Q: What does PBEsol give for tetragonal Hf2WC3 in I4/mmm, #139?
A: The cell volume per atom is 11.4 Å3/atom.

Task: estimate the PET-MAD-S 1.6 (machine-learned potential) result for orthorhombic Au2WS4 in Ima2, #46 (remark: doubtful: it includes the strain energy of another functional's geometry).
Answer: ΔE_f -0.05 eV/atom

Task: estimate the LDA result for CuI in P4/nmm (-2% uniaxial strain along [110]).
Answer: lowest optical phonon frequency at Γ (imaginary shown as negative) 41.82 cm-1

Q: What does PBE give for Ti2Ta2Ni2B in I-4m2?
A: The magnetization M is 0.00 μB/atom.

Q: What does PBEsol give for tetragonal Mn3AgN in P-4m2, #115?
A: The DOS near E_F (about ±0.4 eV) is 0.836 states/eV per atom and the largest local magnetic moment (spin contribution) is 2.892 μ_B.
Experiment gives Mn3AgN (Pm-3m) an ordered moment of 3.1 μB (for Mn).

Q: What does PBEsol give for GeSi2O6 in C222 (on the lattice of SnSi2O6)?
A: The mean NN distance is 1.666 Å and the Ge-site bond length averaged over the 4 nearest neighbours is 1.776 Å.

Q: What does LDA give for monoclinic Pd3Bi2Se2 in C2/m, #12 ((100)-plane biaxial strain: +1%)?
A: The DOS near E_F (about ±0.4 eV) is 0.346 states/eV per atom, the total energy per atom referenced to zero strain is 0.914 meV per atom and the average of the two in-plane principal stresses (tension taken as positive) is 0.761 GPa.

Task: estimate the PBEsol result for GaScO3 in R32 (on the lattice of GaAlO3).
Answer: lowest optical phonon frequency at Γ (imaginary shown as negative) 195.4 cm-1, average electronic part of the relative permittivity 4.449, zero-frequency electronic refractive index (directional average) 2.109 and optical anisotropy Δn (n_e − n_o) -0.074

Task: estimate the MACE-MPA-0 (machine-learned potential) result for orthorhombic CaMnBiBr in Pmm2, #25 (remark: not the ground state; doubtful: it relaxed to a cell whose proportions differ from the given one's by over 8%).
Answer: lowest optical phonon frequency at Γ (imaginary shown as negative) 33.22 cm-1

Q: What does PBE give for monoclinic Mg3Zn3Ga4N8 in C2, #5 (cell parameters taken from Mg3Zn3Al4N8)?
A: The hole eff. mass (directional harmonic avg.) is 1.198 m₀.

Task: estimate the PBE result for trigonal Ba2ZrVS6 in P-3m1, #164 (+1.5% equibiaxial strain in (11-20), other strain components zero).
Answer: DOS near E_F (about ±0.2 eV) 0.413 states/eV per atom, spin polarisation in the vicinity of the Fermi level 63.66 %, largest local magnetic moment (spin contribution) 0.592 μ_B, total energy per atom referenced to zero strain 2.962 meV per atom and average of the two in-plane principal stresses (tension taken as positive) 1.288 GPa

Q: What does r2SCAN give for orthorhombic RbOH in Cmcm, #63 ((001)-plane biaxial strain: +2%)?
A: The electron band mass is 0.46 m₀.

Q: What does PBEsol give for CuAu-I-type MnPt ((001)-plane biaxial strain: +3%) (remark: doubtful: the run may have ended in a false, metastable or unconverged electronic or spin state)?
A: The lattice parameter a is 2.826 Å, the lattice parameter c is 3.571 Å, the volumetric mass density is 14.56 g/cm3, the mean NN distance is 2.680 Å, the shortest Mn–neighbor distance in the first coordination shell is 2.680 Å and the largest Mn–ligand distance in the first coordination shell is 2.826 Å.
In experiments on unstrained MnPt (L1_0, P4/mmm), a = 2.83, c = 3.665 Å (primitive tetragonal cell).

Task: estimate the PBEsol result for rhombohedral Tl2ClBr in R-3m, #166.
Answer: G_H 7.44 GPa, VRH Young's modulus 20.07 GPa, elastic stiffness coefficient c11 32.32 GPa, elastic stiffness coefficient c12 14.46 GPa and elastic stiffness coefficient c13 20.02 GPa

Q: What does PBEsol give for Pb2SnTiO6 in P4mm (-1.5% biaxial strain in the (001) plane)?
A: The cell volume per atom is 13.1 Å3/atom.

Q: What does MACE-MPA-0 (machine-learned potential) give for trigonal MgCuO2 in P3m1, #156?
A: The elastic stiffness coefficient c44 is 25.23 GPa, the polycrystalline Poisson's ratio ν (Hill average) is 0.393, the polycrystalline longitudinal elastic wave velocity v_l is 6.221 km s⁻¹, the transverse acoustic velocity v_T in polycrystalline form is 2.611 km s⁻¹ and the Debye temperature from elastic wave velocities is 384.2 K.

Q: What does PBEsol give for monoclinic TaVS5 in P2/m, #10 (remark: without LO-TO splitting)?
A: The highest-frequency Γ mode without LO–TO splitting is 473 cm-1.

Task: estimate the r2SCAN result for a two-dimensional (2D) nanosheet of W2SSe3 (remark: doubtful).
Answer: conduction band minimum below the vacuum level 3.91 eV

Task: estimate the MS2 result for HFeS2 in P-1 (at 6 GPa).
Answer: computed band gap E_g 0.00 eV

Q: What does PBE give for Ni2SeS in P-6m2 (+3% uniaxial strain along [1-100], other dimensions held)?
A: The mean NN distance is 2.434 Å, the shortest S–neighbor distance in the first coordination shell is 2.417 Å and the largest S–ligand distance in the first coordination shell is 2.494 Å.

Task: estimate the PBEsol result for InGaO3 in R-3 (+2.4% biaxial strain in the (0001) plane).
Answer: electron band mass 0.16 m₀

Q: What does PBEsol give for hexagonal MoRu in P-6m2, #187 ((0001)-plane biaxial strain: -2.4%)?
A: The DOS near E_F (about ±0.2 eV) is 0.789 states/eV per atom, the average v_F is 5.786 10⁵ m/s, the total energy per atom referenced to zero strain is 35.69 meV per atom and the average of the two in-plane principal stresses (tension taken as positive) is -17.26 GPa.

Task: estimate the PBEsol result for rhombohedral perovskite CsGeI3.
Answer: lattice parameter a 8.269 Å, lattice parameter c 10.50 Å, volumetric mass density 4.697 g/cm3, mean NN distance 3.039 Å, shortest I–neighbor distance in the first coordination shell 2.765 Å and largest I–ligand distance in the first coordination shell 2.765 Å
In experiments on it, a = 8.358, c = 10.61 Å (293 K, diffraction).

Q: What does PBE give for monoclinic Fe3CoB4 in Pm, #6 (uniaxially strained by -3% along [010])?
A: The largest Co–ligand distance in the first coordination shell is 2.156 Å and the strain averaged over the two transverse directions is 1.109 %.